Simulation summary

HSE06 gives AuBiI6K2 (Fm-3m) a calculated band gap of 0.21 eV.
LDA gives AgCo5Sn2 (Pm) a calculated band gap of 0.00 eV.
WC predicts that Li8O6Zr (R-3) has a calculated band gap of 4.97 eV.
GW (G0W0 from PBEsol) gives In2N4ScY (P3m1) a calculated band gap of 1.29 eV.
rev-vdW-DF2 gives Ge8SSe7 (Cm) (+1.6% biaxial strain in the (001) plane) a calculated band gap of 0.95 eV.
optB88-vdW gives LuNaO2 (I41/amd) (biaxially strained by +2.25% in the (001) plane, cell otherwise fixed) a calculated band gap of 3.71 eV.
PBEsol+D3 gives Cs2CdPbI6 (Fm-3m) a calculated band gap of 0.94 eV.
PBE0 predicts that GaO3Y (R-3) (71% unlike-species pairs, R-3 ordering) has a calculated band gap of 6.48 eV.
LDA predicts that BaAg2SnSe4 (I222) (+3% uniaxial strain along [001]) (remark: doubtful: the gap is so narrow that the bands may be crossed or inverted) has a calculated band gap of 0.08 eV. In the lab, unstrained BaAg2SnSe4 (I222) shows a band gap of 1.42 eV (298 K, diffuse reflectance).
GLLB-SC predicts that a nanosheet of Ga2In2SSe3 (-1.5% in-plane biaxial strain) has a calculated band gap of 3.20 eV.
WC predicts that sinoite (disilicon dinitride oxide) has a calculated band gap of 4.99 eV.
HSE06 gives Pb2SnTiO6 (Amm2) (remark: doubtful: the step to a band edge, which was taken from another method's bands, may not hold here) a calculated band gap of 3.18 eV.
PBE gives HfN4Ti2V (P2/m) (cell parameters taken from HfTi2NbN4) a calculated band gap of 0.00 eV.
r²SCAN+SOC predicts that GeHgSb2 (R3m) (+1.6% axial strain along [0001] at fixed cross-section) has a calculated band gap of 0.00 eV.
HSE06@PBE gives a nanosheet of Ge2SSe a calculated band gap of 1.92 eV.
r2SCAN predicts that NbP2Ta (Pmm2) (25% unlike-species pairs, Pmm2 ordering) has a calculated band gap of 0.00 eV.
PBEsol gives CoAlO3 (R-3) a calculated band gap of 1.08 eV.
PBEsol gives HfN6Ti5 (C2/m) (-0.8% axial strain in the [100] direction) a calculated band gap of 0.00 eV.
PBEsol predicts that GaAlB2N4 (Amm2) has a calculated band gap of 2.99 eV.
HSE06@PBE predicts that LuAlO3 (R3c) has a calculated band gap of 7.06 eV.
PBE0@PBE gives MgS2Se2Zn3 (P3m1) a calculated band gap of 3.39 eV.
HSE06@PBE gives ZnAl2P2I2 (C2) (+1% biaxial strain in the (001) plane) a calculated band gap of 1.73 eV.
HSE06 predicts that Bi2SSeTe (R3m) has a calculated band gap of 1.29 eV.
PBEsol predicts that CdPbTe2 (R3m) (on the lattice of CdHgTe2) has a calculated band gap of 0.20 eV.